Computed values

According to vdW-DF3-opt2, B1 hafnium(III) nitride has a lattice constant a of 4.522 Å. As measured, HfN (Fm-3m) has a = 4.521 Å (rocksalt, diffraction).

According to vdW-DF2, pyrite-type nickel diselenide has a lattice constant a of 6.254 Å. Experimentally, NiSe2 (Pa-3) has a = 5.96 Å (pyrite).

At the vdW-DF-cx level, monazite-type strontium selenate shows a lattice constant a of 6.865 Å, a lattice constant b of 7.358 Å, a lattice constant c of 8.666 Å and a cell angle β of 127.04 degrees. Experiment gives it b = 7.34 Å (single crystal, single-crystal X-ray diffraction, on the paper's own axes).

According to vdW-DF3-opt2, CaNb2O6 [Pbcn] has a lattice constant a of 14.990 Å, a lattice constant b of 5.770 Å and a lattice constant c of 5.219 Å. As measured, CaNb2O6 (Pbcn) has a = 14.981, b = 5.749, c = 5.224 Å (powder, X-ray diffraction, on the paper's own axes).

At the r2SCANh level, Ni2NbAl [Fm-3m] shows a lattice constant a of 5.932 Å. When it is measured, a = 5.97 Å.

At the PBE0 level, orthorhombic PbB$_4$O$_7$ (lead tetraborate) [Pmn2$_1$] shows a lattice constant a of 10.861 Å, a lattice constant b of 4.455 Å and a lattice constant c of 4.244 Å. Experiment gives PbB4O7 (Pmn21) a = 10.86, b = 4.463, c = 4.251 Å (293 K, diffraction, on the paper's own axes).

At the r2SCAN+rVV10 level, A-type dipraseodymium trioxide [P-3m1] shows a lattice constant a of 3.888 Å and a lattice constant c of 6.041 Å. In the lab, Pr2O3 (P-3m1) shows a = 3.85, c = 6 Å (powder X-ray diffraction).

According to GGA-PBE, monoclinic In$_2$Li$_2$SiSe$_6$ [Cc] has a lattice constant a of 12.859 Å, a lattice constant b of 7.529 Å, a lattice constant c of 12.814 Å and a cell angle β of 109.80 degrees. Experimentally, it has a = 12.621, b = 7.379, c = 12.58 Å (single crystal, 296 K, single-crystal diffraction, on the paper's own axes).

At the DFT-LDA level, Cs [Fm-3m] shows a lattice constant a of 7.278 Å.

At the HSE06+D3 level, Th3P4-type trizirconium tetranitride shows a lattice constant a of 6.660 Å. In the lab, Zr3N4 (I-43d) shows a = 6.74 Å (cubic (c-Zr3N4)).

At the HSEsol level, X2-yttrium oxyorthosilicate [C2/c] shows a lattice constant a of 14.333 Å, a lattice constant b of 6.685 Å, a lattice constant c of 10.336 Å and a cell angle β of 122.23 degrees. As measured, Y2SiO5 (C2/c) has a = 14.406, b = 6.728, c = 10.421 Å (diffraction, on the paper's own axes).

At the vdW-DF3-opt2 level, K2CuIn3Se6 [C2/c] shows a lattice constant a of 11.511 Å, a lattice constant b of 11.517 Å, a lattice constant c of 21.339 Å and a cell angle β of 97.91 degrees.

At the r2SCAN0 level, Cs2SnI6 [Fm-3m] shows a lattice constant a of 11.801 Å. Experimentally, it has a = 11.653 Å (powder, diffraction).

According to PBE0, CsTmCdTe3 [Cmcm] has a lattice constant a of 4.493 Å, a lattice constant b of 17.218 Å and a lattice constant c of 11.759 Å. Measurements on it find a = 4.457, b = 16.824, c = 11.696 Å (293 K, diffraction, on the paper's own axes).

According to r2SCAN+D4, monoclinic LaSbS$_2$Br$_2$ [P2$_1$/c] has a lattice constant a of 8.798 Å, a lattice constant b of 9.263 Å, a lattice constant c of 17.398 Å and a cell angle β of 104.30 degrees.

According to BEEF-vdW, siderite (iron(II) carbonate) [R-3c] has a lattice constant a of 4.750 Å and a lattice constant c of 15.683 Å. When it is measured, a = 4.693, c = 15.386 Å (siderite).

According to BLYP, monoclinic Rb$_4$GeP$_4$S$_{12}$ [C2/c] has a lattice constant a of 13.627 Å, a lattice constant b of 8.711 Å, a lattice constant c of 25.026 Å and a cell angle β of 102.77 degrees.

At the SCAN level, grossite (monocalcium dialuminate) shows a lattice constant a of 12.822 Å, a lattice constant b of 8.859 Å, a lattice constant c of 5.439 Å and a cell angle β of 106.46 degrees. Measurements on it find a = 12.886, b = 8.883, c = 5.442 Å (295 K, powder X-ray diffraction, on the paper's own axes).

At the RPBE level, trigonal Ba$_3$MgTa$_2$O$_9$ (barium magnesium tantalum oxide) [P-3m1] shows a lattice constant a of 5.881 Å and a lattice constant c of 7.224 Å. Measurements on Ba3MgTa2O9 (P-3m1) find a = 5.774, c = 7.094 Å (diffraction).

At the HSE06+D3 level, pyrite-type osmium(IV) sulfide shows a lattice constant a of 5.552 Å. Experiment gives it a = 5.63 Å (C2 (pyrite type), diffraction).

According to PBE+D3, tetragonal ZnMn$_2$O$_4$ (zinc manganese oxide) [I4$_1$/amd] has a lattice constant a of 5.709 Å and a lattice constant c of 9.338 Å. When it is measured, a = 5.74, c = 9.15 Å (hetaerolite).

According to r2SCAN+D4, cubic KI (potassium iodide) [Fm-3m] has a lattice constant a of 7.054 Å. Experiment gives it a = 7.066 Å (fcc, 298 K).

At the BLYP level, Pb5(PO4)3Cl [P63/m] shows a lattice constant a of 10.391 Å and a lattice constant c of 7.452 Å. Measurements on it find a = 9.97, c = 7.33 Å (pyromorphite).

At the GGA-PBE level, tetragonal MnGeP$_2$ (manganese germanium phosphide) [I-42d] shows a lattice constant a of 5.547 Å and a lattice constant c of 10.581 Å.

At the r2SCANh level, orthorhombic PbVO$_5$SeF [Pbca] shows a lattice constant a of 8.143 Å, a lattice constant b of 12.964 Å and a lattice constant c of 9.837 Å. Measurements on PbVO5SeF (Pbca) find a = 8.147, b = 13.026, c = 9.812 Å (293 K, diffraction, on the paper's own axes).

According to SCAN, D022 Pd$_3$Ta [I4/mmm] has a lattice constant a of 3.879 Å and a lattice constant c of 7.949 Å. When Pd3Ta (I4/mmm) is measured, a = 3.88, c = 7.978 Å (D022).

At the vdW-DF3-opt2 level, rhombohedral Sb [R-3m] shows a lattice constant a of 4.363 Å and a lattice constant c of 11.325 Å. When Sb (R-3m) is measured, a = 4.308 Å (rhombohedral, hexagonal axes).

According to LAK, magnetite (triiron tetraoxide) [Fd-3m] has a lattice constant a of 8.451 Å. In experiments on it, a = 8.39 Å (spinel, 293 K).

According to r2SCAN0, chiolite (Al$_3$Na$_5$F$_{14}$) has a lattice constant a of 6.920 Å and a lattice constant c of 10.318 Å. In the lab, it shows a = 7.02, c = 10.38 Å (K7_5).

At the HSE06 hybrid DFT level, pyrite-type silicon diarsenide [Pa-3] shows a lattice constant a of 6.021 Å. In the lab, it shows a = 6.023 Å (diffraction).

According to r2SCAN+D4, Ca2Ta2O7 [C2] has a lattice constant a of 12.694 Å, a lattice constant b of 7.363 Å, a lattice constant c of 42.423 Å and a cell angle β of 95.69 degrees.

According to SCAN, rhombohedral perovskite lanthanum aluminium oxide has a lattice constant a of 5.362 Å and a lattice constant c of 13.101 Å. Measurements on it find a = 3.78 Å (perovskite).